As measured, Ti (P63/mmc) has a volume of 17.66 Å³/atom (diffraction). When Ti (Fmmm) is calculated with r²SCAN, the atomic volume is 17.6 Å3/atom. When Ba4Al3TiO4(PO4)4F4 (P-1, triclinic) is calculated with r²SCAN, the atomic volume is 12.5 Å3/atom. When K3La2AcTe6 (C2/m, monoclinic) is calculated with r2SCAN+rVV10, the atomic volume is 39.2 Å3/atom. When SrCa2PbCl8 (P2/m, monoclinic) is calculated with r2SCAN+rVV10, the atomic volume is 29.5 Å3/atom. When AcMn2SnO6 (P1, triclinic) is calculated with r2SCAN+U, the atomic volume is 12.9 Å3/atom. Measurements on NiSb2 (Pnnm) find a volume of 20.95 Å³/atom (diffraction). When nisbite (nickel diantimonide) is calculated with r²SCAN, the atomic volume is 21.1 Å3/atom. When Ba2MnPt3Sb4 (P-4m2, tetragonal) is calculated with r2SCAN+rVV10, the atomic volume is 24.3 Å3/atom. When ScFe5 (F-43m, cubic) is calculated with r²SCAN, the atomic volume is 13.3 Å3/atom.